Computed values

3R-MoS2 (R3m), isolated sheet, 2-layer by HSE06@PBE (remark: doubtful) => E_vac − E_VBM 5.6 eV [experiment: MoS2 (2H monolayer, P63/mmc): ionisation energy 6.02 eV (monolayer, UPS)]